We ran SevenNet-0 (machine-learned potential) on Sn2GePb in I-42d, No. 122 (remark: without LO-TO splitting) and found that its highest optical phonon frequency at Γ is 182 1/cm.
We ran GAM on LaSi3 in Pm-3m, No. 221 and found that its density of electronic states g(E) within roughly 0.4 eV on either side of the Fermi level is 0.476 states/eV per atom.
We ran GW (G₀W₀@PBEsol) on 2H delafossite CuAlO2 (uniaxial [11-20] strain of +1.6%) and found that its computed band gap is 3.1 eV.
We ran HSE06 on Li2PbSnS2Se2 in P2, No. 3 (biaxially strained by +1.5% in the (001) plane, cell otherwise fixed) and found that its computed direct band gap is 2.881 eV, its E_strained − E_unstrained is 2.008 meV per atom and its mean in-plane stress σ∥ (positive = tensile) is 0.969 GPa.
When WPtNi2Al4 in R3m, No. 160 (uniaxial [11-20] strain of +0.75%) is calculated with HSE06, the atomic volume is 13 Å³/atom.
When MgSc2Se2Te2 in C2, No. 5 is calculated with HSE06, the atomic volume is 34 Å³/atom.
We ran r2SCAN on Pb3SnS4 in P4/mmm (P4/mmm order) (remark: doubtful: the cells may differ in a second way, such as a distortion that only some of them made, so their differences needn't come from the stated change) and found that its ΔE relative to the Pmn21 configuration is 10.42 meV per atom.
We ran HSE06 on Ba5SrTi4O14 in Amm2, No. 38 (external pressure of 4.5 GPa) and found that its computed band gap is 3.4 eV.
We ran r2SCAN on C14H18Br2At2N2 in P-1 (-1.5% uniaxial strain along [100]) and found that its maximum distance from N to its first-shell neighbors is 1.352 Å.
When Pd6In in R-3 is calculated with r²SCAN+D3(BJ), the density of electronic states g(E) within roughly 0.2 eV on either side of the Fermi level is 0.831 states/eV per atom.
When hexagonal InGaO3 in P63/mmc (+0.75% shear strain between [1-100] and [0001]) is calculated with HSE06, the computed direct band gap is 3.523 eV, the E_strained − E_unstrained is 0.224 meV per atom and the shear component of the stress tensor is 0.762 GPa. Experiment gives unstrained InGaO3 (β-Ga2O3 type, C2/m) a band gap of 3.3 eV (approximate).
When In2Al4As5Sb in P3m1 (on the lattice of In2Al4P5Sb) is calculated with r2SCAN, the directionally averaged hole effective mass (harmonic mean) is 0.268 m_0.
We ran HSE12s on NbMo5N3 in P3m1, No. 156 and found that its atomic volume is 12 Å³/atom.
We ran HSE06 on SiSn in P-3m1, No. 164 (uniaxial [11-20] strain of +2%) and found that its atomic volume is 27 Å³/atom.
We ran rev-vdW-DF2 on C8H22N2O20 in P-1, No. 2 (external pressure of 4.5 GPa) and found that its computed band gap is 3.1 eV. Experimentally, C8H22N2O20 (P-1) at ambient pressure has an optical gap of 4.01 eV.
When CoPd4Ni2Cu in P4mm (-1% biaxial strain in the (001) plane) is calculated with r2SCAN (remark: doubtful: the k-mesh, or the interpolation on it, may be too coarse), the magnetic moment per atom is 0.6 μB/atom.
We ran r2SCAN on L12 FePd3 (external pressure of 5 GPa) and found that its magnetic moment per atom is 1.1 μB/atom. When FePd3 (Pm-3m) at ambient pressure is measured, the saturation moment per atom is 1.09 μB (experimental moment per formula unit).
We ran PBE0 on alpha-MnMoO4-type CrVO4 in C2/m, No. 12 and found that its magnetic moment per atom is 0.5 μB/atom.
When Ti2TaCo in Ama2, No. 40 is calculated with PBEsol, the atomic volume is 15 Å³/atom.
When KAuS2 in Cmcm, No. 63 is calculated with DD-r²SCANH, the computed direct band gap is 2.936 eV.
We ran r²SCAN+D3(BJ) on Hf3S2Se2Te2 in P3m1, No. 156 (shear strain of +1.8% between the [1-100] and [0001] directions) and found that its density of electronic states g(E) within roughly 0.2 eV on either side of the Fermi level is 0.160 states/eV per atom, its E_strained − E_unstrained is 0.253 meV per atom and its shear component of the stress tensor is 0.168 GPa.
We ran PBEsol on NiAs-type IrSn (external pressure of 12 GPa) and found that its atomic volume is 18 Å³/atom. When IrSn (P63/mmc) at ambient pressure is measured, the volume is 19.05 Å³/atom (diffraction).
We ran r²SCAN+D3(BJ) on C42H24N16S2 in P-1 and found that its atomic volume is 11 Å³/atom.
When PbPo in F-43m, No. 216 is calculated with PBEsol (remark: doubtful: the cell is unstable against strain in DFT), the c11 is 26.81 GPa, the c12 is 24.97 GPa and the c44 is -7.73 GPa.